Computed values

Formula & Space group & System & Theory & Remark & Result & measured \\
\hline
rock-salt MgS & #225 & at 5 GPa & r2SCAN+D3(BJ)-ATM & - & cell volume per atom 16.4 Å³/atom & MgS (Fm-3m) at ambient pressure: volume = 17.61 Å³/atom (diffraction) \\
O4 Pb1 Sn3 & - & two-dimensional crystal & HSE06@PBE & - & computed smallest valence-to-conduction band gap at the same k-point 3.592 eV & - \\
ordered AlP0.75As0.25 & #38 & -3.6% biaxial strain in the (001) plane, other dimensions held & LDA & - & lowest optical-branch frequency at the BZ center (negative for an imaginary mode) 62.37 cm-1 & - \\
wurtzite SnC & - & - & PET-MAD-S 1.6 (machine-learned potential) & doubtful: it includes the strain energy of another functional's geometry & enthalpy of formation 0.73 eV/atom & - \\